First-principles data

## delafossite LaCuO2 (R-3m)
WC results
volume: 17.7 Å³/atom
experiment: volume 18.10 Å³/atom (diffraction)